Q: What does r2SCAN+rVV10 give for CsK3Ba8O10 (P-3m1)?
A: The bulk modulus is 31 GPa.

Task: estimate the r2SCAN result for Sc2GeSe (P63/mmc).
Answer: volume 21 Å³ per atom

Task: estimate the G0W0 with spin-orbit coupling result for NaBiS₂ (I4₁/amd, No. 141).
Answer: calculated band gap 0.5 eV
Experiment gives NaBiS2 (alloy, Fm-3m) a band gap of 1.4 eV (nanostructure, optical absorption).

Q: What does r2SCAN give for Mg3HgB6O13 (R3m)?
A: The bulk modulus is 176 GPa.

Q: What does r2SCAN give for Ti₂AsTe (P6̄m2, No. 187)?
A: The formation energy is -0.9 eV per atom.

Task: estimate the r2SCAN result for Pd₁₅ZnBi₄ (P4/mmm, No. 123).
Answer: bulk modulus 146 GPa

Q: What does r2SCAN give for Mo₇Se₈ (P1̄, No. 2) (remark: the magnetic order is undecided)?
A: The largest atomic moment is 1.71 μB, the magnetisation is 0.08 T, the size of the spin polarisation at Fermi level is 43 % and the lead of parallel spins over the best other order is 1 meV per magnetic atom.

Task: estimate the r2SCAN+rVV10 result for La₅Zn₂O₂ (Ima2, No. 46).
Answer: density 6.09 g/cm³, energy above competing phases 74 meV/atom, cohesive energy 4.82 eV/atom and states at Fermi level 0.54 per eV per atom

Q: What does r2SCAN give for the (010) Ni₅Si₄ surface (P2₁/m, No. 11) (ISPIN = 1)?
A: The surface energy is 1.8 J/m².

Q: What does PBEsol give for interstitial H in Zr3Ir3GaSi2 (P-62m)?
A: The binding energy of one added H atom is -0.19 eV, the volume that one added H atom takes up is 1.5 Å³ and the change of the cell's net moment with one H atom added is 0.00 μB.

Task: estimate the HSE06 result for GaAsO₄ (P2/c, No. 13).
Answer: calculated band gap 5.3 eV

Task: estimate the r2SCAN result for HfZr₂N₂S (P6₃/mmc, No. 194).
Answer: volume 14 Å³ per atom

Task: estimate the r2SCAN result for BaPtGe (P-6m2).
Answer: bulk modulus 69 GPa

Q: What does r2SCAN give for PrPtSb (P-6m2)?
A: The bulk modulus is 98 GPa.

Q: What does r2SCAN give for Ba₁₁Au₁₂Bi₁₂ (P6₃22, No. 182)?
A: The bulk modulus is 41 GPa.

Task: estimate the r2SCAN+rVV10 result for cubic perovskite SrNbO3 (Pm-3m).
Answer: density 5.81 g/cm³, energy above competing phases 5 meV/atom, cohesive energy 6.60 eV/atom and states at Fermi level 0.24 per eV per atom

Task: estimate the r2SCAN result for the (211) Ga₃AlP₄ surface (I4̄2m, No. 121).
Answer: surface energy 1.1 J/m²

Task: estimate the r2SCAN result for the (101) surface of La2GaAlN4 (I-4).
Answer: surface energy 1.1 J/m²

Q: What does r2SCAN+U give for CaMo2O4 (Fd-3m)?
A: The calculated least direct gap is 3.21 eV.

Task: estimate the LDA result for Pd₃Pt₃GeSb₂ (P6̄2m, No. 189).
Answer: density 13.79 g/cm³, energy above competing phases 59 meV/atom and states at Fermi level 0.50 per eV per atom

Task: estimate the HSE06 result for Sr₃GeO (P6₃/mmc, No. 194).
Answer: volume 26 Å³ per atom
Experiment gives Sr3GeO (Pnma) a volume of 25.73 Å³/atom (diffraction).

Q: What does r2SCAN give for RuSn (P2₁3, No. 198)?
A: The volume is 17 Å³ per atom.

Q: What does r2SCAN+rVV10 give for TaOI₃ (P2₁/m, No. 11)?
A: The volume is 34 Å³ per atom.

Q: What does PBEsol give for Mo₂Co₃Si Laves phase?
A: The density is 9.38 g/cm³, the energy above competing phases is -37 meV/atom and the states at Fermi level is 1.19 per eV per atom.